Ta in Im-3m by DFT-PBE -> average volume per atom 18.2 Å^3/atom; vs measured: volume 18.06 Å³/atom (diffraction)
Ag4AsF in R-3m, cell parameters taken from Na4AsF by DFT-PBE -> computed band gap 0.00 eV
SnZnO2 in P4mm by PBE+D3(BJ) (remark: doubtful: the cell is unstable against strain in DFT) -> elastic stiffness constant C11 90.62 GPa, elastic stiffness constant C12 83.85 GPa, elastic stiffness constant C13 9.58 GPa, elastic stiffness constant C33 20.40 GPa, elastic stiffness constant C44 -5.14 GPa
α-Hf, +2% uniaxial strain parallel to [11-20] by DFT-PBE -> average volume per atom 22.6 Å^3/atom; vs measured: unstrained Hf (P63/mmc): volume 22.38 Å³/atom (diffraction)